{"formula": "Ca2CuO3", "sg": "Immm, orthorhombic", "xc": "r2SCANh", "isotropic shear modulus [GPa]": 73.0, "isotropic Young's modulus [GPa]": 184, "isotropic Poisson's ratio": 0.260, "elastic constant C11 [GPa]": 197, "elastic constant C12 [GPa]": 39.7, "elastic constant C13 [GPa]": 48.6}
{"formula": "BaZnOS", "sg": "Cmcm, orthorhombic", "xc": "vdW-DF3-opt2", "volume [Å³/atom]": 19.2, "experiment": "volume = 19.47 Å³/atom (240 K, diffraction)"}
{"formula": "AlV4S8", "sg": "F-43m", "xc": "HSE", "spin moment of V [μB]": 1.67}
{"formula": "zinc-blende CuBr", "xc": "HSE06+D3", "TO phonon at Γ [cm⁻¹]": 149, "experiment": "zone-centre TO phonon = 125 cm⁻¹ (zincblende)"}